Simulation summary

At the r2SCAN level, Ir2BiAsS2 in P21 shows a volume of 18.1 Å^3/atom.
At the r²SCAN+SOC level, PtPd4Cu3 in Pmmm shows a computed band gap of 0.00 eV.
At the SevenNet-l3i5 (machine-learned potential) level, Zn2In2N2SO in Pm shows a formation energy from the elements of -0.44 eV atom⁻¹.
According to PBEsol, Mg4Hg2SeTe5 in Cm has a volume of 32.6 Å^3/atom.
At the HISS level, Ni4Au3In3 in P2/m shows a computed band gap of 0.00 eV.
According to PBEsol, rock-salt lanthanum monosulfide in Fm-3m has a DOS near EF (about ±0.2 eV) of 0.561 states/eV per atom, a shear modulus (VRH average) of 43.43 GPa, a Hill Young's modulus EH of 112.2 GPa, a C11 of 220.9 GPa, a C12 of 24.59 GPa and a C44 of 23.35 GPa.
According to SCAN+rVV10, InAu3O6 in P-1 has a formation energy from the elements of -0.73 eV atom⁻¹.
According to rVV10, HfZrVTe6 in Cm (alternating spin-up and spin-down (010) planes) has a net spin moment of 0.00 Bohr magnetons per atom.
At the HSE06 level, SbB3N4 in Amm2 shows a DOS near EF (about ±0.2 eV) of 0.049 states/eV per atom.
At the HSE06+BSE level, Na5InF8 in I-4 shows a median optical excitation energy of 11.72 eV.
According to HSE06, Hg8SSe7 in P3m1 has a computed band gap of 0.00 eV.
At the HSE06 level, Nb2MoO8 in Cmm2 shows a computed band gap of 2.64 eV.
At the PBEsol level, ThCr2Ge2 in I4/mmm (at 7.5 GPa) shows a unit cell dimension a of 4.011 angstrom, a unit cell dimension c of 10.46 angstrom, a ρ_calc of 9.501 g cm⁻³ and an average nearest-neighbor distance of 2.561 angstrom. Experimentally, ThCr2Ge2 (ThCr2Si2 type, I4/mmm) at ambient pressure has a = 4.11, c = 10.83 Å.
At the r2SCAN level, Hf2FeSi in I-4m2 (remark: doubtful: the cells may be in different spin or electronic states, so their differences needn't come from the stated change) shows a ρ_calc of 11.07 g cm⁻³.
According to DD-PBE0, Ge2ZrSnO6 in P4/mmm has a computed band gap of 2.26 eV.
According to N12, HfMo2VN4 in Cm (remark: doubtful: the cells may differ in a second way, such as a distortion that only some of them made, so their differences needn't come from the stated change) has a DOS near EF (about ±0.4 eV) of 0.432 states/eV per atom.
At the HSEsol level, YRu3AlBi in P-6m2 shows a computed band gap of 0.00 eV.
According to M08-HX, Mg3Zn5S6Se2 in P3m1 (with the lattice vectors of Cd3Zn5S6Se2) has a computed minimum direct band gap of 5.035 eV.
At the rev-vdW-DF2 level, CCl2F2 in Fdd2 (at 2 GPa) shows a volume of 16.9 Å^3/atom.
According to PBEsol, Hf2FeSi2 in C2/m has a formation energy from the elements of -0.89 eV atom⁻¹.
At the r2SCAN level, Cu2CrSiSe4 in Pmn21 (biaxial ε∥ = +1.2%, (100) plane) shows a volume of 21.8 Å^3/atom.
At the mBEEF level, Ba2FePbO6 in P4/mmm shows a net spin moment of 0.38 Bohr magnetons per atom.
At the MS-B86bl level, sulphur in P-1 (at 0.5 GPa) shows a computed minimum direct band gap of 2.668 eV.
At the PBEsol level, Zr2WTi2C5 in R-3m (at 4 GPa) shows a DOS near EF (about ±0.4 eV) of 0.256 states/eV per atom.
According to SevenNet-0 (machine-learned potential), FeCo2Ga3 in P4/mmm has a volume of 12.2 Å^3/atom.
At the r²SCAN+rVV10 level, ScRhGe in P-62m shows a DOS near EF (about ±0.2 eV) of 0.354 states/eV per atom.
At the PET-OMat-S (machine-learned potential) level, Zn3SiGe2C3S3 in P31m (P31m site ordering, fraction of unlike pairs = 33%) shows a formation energy from the elements of -0.03 eV atom⁻¹.
At the r2SCAN level, LiTiCoSn in F-43m (on the lattice of LiTiRhSn) shows a compression modulus of 53 GPa.
According to r²SCAN-L, Pu2Pt2Ge in P4/mbm (remark: not the ground state) has a DOS near EF (about ±0.2 eV) of 1.467 states/eV per atom, a spin polarization P close to the Fermi level of 72.78 % and a largest single-site spin moment (m_max) of 4.920 μB.
At the r2SCAN level, cubic rubidium tantalate shows a volume of 13.1 Å^3/atom. Measurements on RbTaO3 (C2/m) find a volume of 16.53 Å³/atom (diffraction).
At the HSE12 level, Mn2Fe5Al in I4/mmm (remark: doubtful: it relaxed to a cell whose proportions differ from the given one's by over 8%) shows a computed band gap of 0.00 eV.
At the r²SCANh level, KYO2 in P63/mmc (at 10 GPa) shows a computed minimum direct band gap of 5.733 eV.